Ce2Rh3Si5 (Ibam): theory against experiment

Debye temperature: calculated: r2SCAN meta-GGA 406 K | expt.: 375 K (orthorhombic U2Co3Si5-type, calorimetric, low-temperature heat capacity)
Band gap: calculated: DFT (PBE) 0.00 eV; r2SCAN meta-GGA 0.00 eV | expt.: 0 eV (a metal, no gap)